Simulation summary

W2Cu3Co3 (Amm2) was studied in LDA, where its volume equals 11.5 Å³ per atom. Experimentally, unstrained C (Fd-3m) has a volume of 5.67 Å³/atom (293 K, diffraction). C (Fd-3m) (-1% biaxial strain parallel to (111)) was studied in AIREBO (force field), where its volume equals 5.5 Å³ per atom. YSc2InN4 (Pmm2) (+2% biaxial strain parallel to (001)) was studied in PBEsol, where its volume equals 12.7 Å³ per atom. In2TeSe (R3m) was studied in PET-OMat-S+D3(BJ) (machine-learned potential), where its volume equals 32.1 Å³ per atom. Within PBE, beta-pyrochlore CsW2O6 (-1% biaxial strain parallel to (001)) is found to have a volume of 15.6 Å³ per atom. Within PBE+D3(BJ), ordered MoS0.5Se1.5 (P-6m2) (+0.75% biaxial strain parallel to (0001)) is found to have a volume of 19.3 Å³ per atom. Within PBEsol, Hf2Nb3 (Fmmm) is found to have a volume of 19.1 Å³ per atom. In the lab, MoN (P63mc) shows a volume of 10.01 Å³/atom (diffraction). Within LDA, NiAs-type MoN is found to have a volume of 9.8 Å³ per atom. In the lab, unstrained La2O3 (Ia-3) shows a volume of 18.62 Å³/atom (diffraction). hexagonal La2O3 (uniaxially strained by -2% along [0001]) was studied in PBE+D3(BJ), where its volume equals 16.2 Å³ per atom. In experiments on unstrained BrF3 (Cmc21), the volume is 16.07 Å³/atom (diffraction). BrF3 (Cmc21) (+0.5% biaxial strain parallel to (001)) was studied in vdW-DF-C09 (remark: doubtful: it relaxed to a cell whose proportions differ from the given one's by over 8%), where its volume equals 14.8 Å³ per atom. Within Stillinger-Weber (force field), ordered HgS0.5Te0.5 (P-4m2) is found to have a volume of 29.1 Å³ per atom. ordered In0.5Al0.5N (P3m1) was studied in WC, where its volume equals 12.9 Å³ per atom. ZnHgSeTe (R3m) (-3% biaxial strain in the (10-10) plane) was studied in PBEsol, where its volume equals 27.6 Å³ per atom. Within PBEsol, MnFeCo2 (P2/m) (+1.2% biaxial strain parallel to (010)) is found to have a volume of 11.1 Å³ per atom. Within PBEsol, ordered GaTe0.5Se0.5 (R-3m) (+1% biaxial strain parallel to (11-20)) is found to have a volume of 22.5 Å³ per atom. Sr2TiCrO6 (P4/mmm) (-0.75% biaxial strain parallel to (001)) was studied in PBE, where its volume equals 11.7 Å³ per atom. Within MACE-MPA-0 (machine-learned potential), VGa3 (Pm-3n) (at a pressure of 10 GPa) (remark: not the ground state) is found to have a volume of 14.3 Å³ per atom. Cs2MnF6 (Fm-3m) was studied in r2SCAN, where its volume equals 19.8 Å³ per atom. Within MACE-MPA-0 (machine-learned potential), TiTa2V5C4 (P3m1) (-4.5% biaxial strain parallel to (0001)) is found to have a volume of 11.2 Å³ per atom. In experiments on W (Im-3m), the volume is 15.85 Å³/atom (diffraction). Within WC, alpha-W is found to have a volume of 15.8 Å³ per atom. In experiments on ScAlO3 (Pnma) at ambient pressure, the volume is 9.30 Å³/atom (293 K, diffraction). Within PBEsol, ScAlO3 (R-3c) (at a pressure of 10 GPa) is found to have a volume of 9.0 Å³ per atom. LiRh (P-6m2) was studied in LDA, where its volume equals 12.6 Å³ per atom. Within PET-MAD-S 1.6 (machine-learned potential), Li2PbPAs (P4mm) is found to have a volume of 21.4 Å³ per atom. Within PBE, CsRbGe2Cl6 (Pm) is found to have a volume of 36.0 Å³ per atom. Within SevenNet-0 (machine-learned potential), Ca2ZrTiO6 (P4/mmm) is found to have a volume of 13.2 Å³ per atom. Within SCAN, BaAl2ZrO6 (P4/mmm) is found to have a volume of 10.4 Å³ per atom. Within SevenNet-0 (machine-learned potential), In5P3Bi2 (I-4m2) (remark: doubtful: it relaxed to a cell whose proportions differ from the given one's by over 8%) is found to have a volume of 31.6 Å³ per atom. Within PBE, Mn5Ge3 (P63/mcm) is found to have a volume of 13.7 Å³ per atom. Sc3AlO6 (R3) was studied in r2SCAN, where its volume equals 10.8 Å³ per atom. Within MACE-MPA-0 (machine-learned potential), SnC (P3m1) is found to have a volume of 16.2 Å³ per atom. Within PBE, In3Al4P4As3 (R3m) is found to have a volume of 24.3 Å³ per atom. Within LDA, Ge2SiC (P-6m2) (at 4 GPa) is found to have a volume of 14.6 Å³ per atom.